With PET-OMAD-S (machine-learned potential), we obtain for Zn5Sr (space group P6/mmm, hexagonal) an incompressibility of 63 GPa.

Calculations on Rh3Ru (space group Pm-3m, cubic) with PBEsol yield a heat of formation of 0.0 eV per atom.

Calculations on AlAu2Hf (space group Fm-3m, cubic) with PBEsol (remark: doubtful) yield an average vF of 7.933 10⁵ m/s.

With HSE06@PBE, we obtain for NaBiS2 (space group R-3m) a theoretical minimum direct energy gap of 2.252 eV. When NaBiS2 (alloy, Fm-3m) is measured, the band gap is 1.4 eV (nanostructure, optical absorption).

With PBEsol, we obtain for ZnO (space group F-43m, cubic) (under uniaxial strain of +2% in the [001] direction) an atomic volume of 12 Å³/atom. Experiment gives unstrained ZnO (P63mc) a volume of 11.90 Å³/atom (293 K, diffraction).

Calculations on NaAu2Sb (space group Fm-3m) with PBEsol yield an atomic volume of 20 Å³/atom.

Calculations on rhombohedral Al4C3 (space group R-3m, rhombohedral) (+0.5% biaxial strain parallel to (0001)) with PBEsol yield an εs of 18.

Calculations on Si-I with PBEsol (remark: doubtful) yield a mean linear expansion coefficient α at 300 K of 2.421 ppm/°C. As measured, it has a linear thermal expansion coefficient of 2.6 10⁻⁶/K (diamond cubic, 300 K).